Calculated properties

MoW3O12 [Pmm2, orthorhombic], +1.5% uniaxial deformation along [010]; PBEsol; lattice constant a: 5.263 Å; lattice constant b: 10.76 Å; lattice constant c: 3.942 Å; density: 6.243 g/cm³; mean distance to the nearest neighbour: 1.822 Å; shortest distance from O to its first shell of neighbours: 1.716 Å
Sn5Ba [P6/mmm, hexagonal]; PBEsol; lattice constant a: 5.332 Å; lattice constant c: 7.057 Å; density: 6.985 g/cm³; mean distance to the nearest neighbour: 3.147 Å; vs experiment: a = 5.37, c = 7.097 Å (hexagonal, single crystal, 300 K, single-crystal X-ray diffraction)
NiHfSi [F-43m, cubic]; PBE; lattice constant a: 5.783 Å; density: 9.110 g/cm³; mean distance to the nearest neighbour: 2.504 Å; shortest distance from Hf to its first shell of neighbours: 2.504 Å; longest distance from Hf to its first shell of neighbours: 2.504 Å
PdCoFe2 [P4/mmm, tetragonal], (001) biaxial strain, ε = -3.6%; PBE; lattice constant a: 2.644 Å; lattice constant c: 7.079 Å; density: 9.298 g/cm³; mean distance to the nearest neighbour: 2.504 Å; shortest distance from Fe to its first shell of neighbours: 2.458 Å; longest distance from Fe to its first shell of neighbours: 3.191 Å
BiBaLi [P-62m, hexagonal], +2% uniaxial deformation along [0001]; PBE; lattice constant a: 8.335 Å; lattice constant c: 5.178 Å; density: 5.649 g/cm³; mean distance to the nearest neighbour: 3.344 Å; shortest distance from Bi to its first shell of neighbours: 3.247 Å; longest distance from Bi to its first shell of neighbours: 3.591 Å
beta-H2CdO2, -0.5% uniaxial deformation along [0001]; PBE+D3(BJ); lattice constant a: 3.555 Å; lattice constant c: 4.560 Å; density: 4.870 g/cm³; mean distance to the nearest neighbour: 1.247 Å; shortest distance from Cd to its first shell of neighbours: 2.331 Å; longest distance from Cd to its first shell of neighbours: 2.331 Å; vs experiment: unstrained H2CdO2 (CdI2 type, P-3m1): a = 3.48, c = 4.67 Å; unstrained H2CdO2 (P-3m1): density = 4.79 g/cm³ (given as specific gravity)
costibite (CoSbS); PBEsol; lattice constant a: 3.583 Å; lattice constant b: 4.787 Å; lattice constant c: 5.755 Å; density: 7.158 g/cm³; mean distance to the nearest neighbour: 2.316 Å; shortest distance from Sb to its first shell of neighbours: 2.455 Å; vs experiment: a = 3.608, b = 4.873, c = 5.852 Å (diffraction, on the paper's own axes), density = 6.89 g/cm³ (costibite, calculated from cell, X-ray)
InCu2ScO4 [C2/m, monoclinic], (100) biaxial strain, ε = +1.2%; PBEsol; lattice constant a: 11.51 Å; lattice constant b: 3.296 Å; lattice constant c: 5.738 Å; density: 5.433 g/cm³; mean distance to the nearest neighbour: 1.903 Å; shortest distance from O to its first shell of neighbours: 1.815 Å
ZnMgO2 [R-3m, rhombohedral], (0001) biaxial strain, ε = -1%; PBE; lattice constant a: 3.011 Å; lattice constant c: 14.90 Å; density: 5.182 g/cm³; mean distance to the nearest neighbour: 2.124 Å; shortest distance from Mg to its first shell of neighbours: 2.111 Å; longest distance from Mg to its first shell of neighbours: 2.111 Å
NbScH2 [Pmmm, orthorhombic]; PBE; lattice constant a: 3.069 Å; lattice constant b: 3.089 Å; lattice constant c: 4.916 Å; density: 4.985 g/cm³; mean distance to the nearest neighbour: 1.949 Å; shortest distance from Sc to its first shell of neighbours: 2.013 Å
NiFeMnO4 [Imma, orthorhombic], external pressure of 5 GPa; PBEsol; lattice constant a: 5.767 Å; lattice constant b: 5.779 Å; lattice constant c: 8.072 Å; density: 5.764 g/cm³; mean distance to the nearest neighbour: 1.895 Å; shortest distance from Fe to its first shell of neighbours: 1.864 Å
LaSmSb2Te2 [P4mm, tetragonal]; PBEsol; lattice constant a: 4.341 Å; lattice constant c: 9.301 Å; density: 7.467 g/cm³; mean distance to the nearest neighbour: 3.140 Å
TiHfS2Se2, atomically thin sheet; PBEsol; lattice constant a: 3.527 Å; lattice constant b: 6.117 Å; mean distance to the nearest neighbour: 2.488 Å; height between the outermost atoms: 3.251 Å; shortest distance from Se to its first shell of neighbours: 2.560 Å; longest distance from Se to its first shell of neighbours: 2.631 Å
HgSnSeTe [Pm, monoclinic]; rVV10; lattice constant a: 4.330 Å; lattice constant b: 4.329 Å; lattice constant c: 12.54 Å; density: 7.432 g/cm³; mean distance to the nearest neighbour: 2.950 Å; β of the conventional cell: 90.15 °
Ti3WSi4 [Pmm2, orthorhombic], external pressure of 4 GPa; r2SCAN; lattice constant a: 2.964 Å; lattice constant b: 8.104 Å; lattice constant c: 4.792 Å; density: 6.344 g/cm³; mean distance to the nearest neighbour: 2.602 Å; shortest distance from W to its first shell of neighbours: 2.583 Å
Ga3PAs2 [Imm2, orthorhombic]; PBEsol; lattice constant a: 3.948 Å; lattice constant b: 11.85 Å; lattice constant c: 5.584 Å; density: 4.960 g/cm³; mean distance to the nearest neighbour: 2.388 Å
TaNbTe8 [P422]; PBEsol; lattice constant a: 6.470 Å; lattice constant c: 6.779 Å; density: 7.577 g/cm³; mean distance to the nearest neighbour: 2.862 Å
Ga3P2As [P3m1], -0.8% biaxial strain in the (0001) plane; PBEsol; lattice constant a: 3.865 Å; lattice constant c: 9.578 Å; density: 4.636 g/cm³; mean distance to the nearest neighbour: 2.362 Å; shortest distance from P to its first shell of neighbours: 2.349 Å; longest distance from P to its first shell of neighbours: 2.362 Å
NbWO4 [Cmmm]; PBE; lattice constant a: 7.037 Å; lattice constant b: 7.101 Å; lattice constant c: 2.798 Å; density: 8.094 g/cm³; mean distance to the nearest neighbour: 2.009 Å; shortest distance from Nb to its first shell of neighbours: 2.046 Å
Zn2AsBr [P2, monoclinic], (001) biaxial strain, ε = -1.6%; PBE+D3(BJ); lattice constant a: 6.932 Å; lattice constant b: 4.043 Å; lattice constant c: 9.486 Å; density: 5.351 g/cm³; mean distance to the nearest neighbour: 2.413 Å; shortest distance from As to its first shell of neighbours: 2.367 Å
ZrMnO2Br2 [Pmm2, orthorhombic]; rev-vdW-DF2; lattice constant a: 3.611 Å; lattice constant b: 3.982 Å; lattice constant c: 8.591 Å; density: 4.543 g/cm³; mean distance to the nearest neighbour: 2.270 Å
AgLi2HF2 [P-3m1, trigonal], (0001) biaxial strain, ε = +3%; PBEsol; lattice constant a: 2.993 Å; lattice constant c: 8.016 Å; density: 4.293 g/cm³; mean distance to the nearest neighbour: 2.110 Å; shortest distance from H to its first shell of neighbours: 2.092 Å; longest distance from H to its first shell of neighbours: 2.092 Å
AlGa2As2Sb [Cm, monoclinic], -2.25% uniaxial deformation along [001]; PBE; lattice constant a: 13.85 Å; lattice constant b: 4.205 Å; lattice constant c: 5.755 Å; density: 4.771 g/cm³; mean distance to the nearest neighbour: 2.508 Å; shortest distance from Ga to its first shell of neighbours: 2.489 Å
CuAu-ordered Ga2SbAs [P-4m2, tetragonal]; r2SCAN; lattice constant a: 4.175 Å; lattice constant c: 5.902 Å; density: 5.425 g/cm³; mean distance to the nearest neighbour: 2.529 Å; shortest distance from As to its first shell of neighbours: 2.499 Å; longest distance from As to its first shell of neighbours: 2.499 Å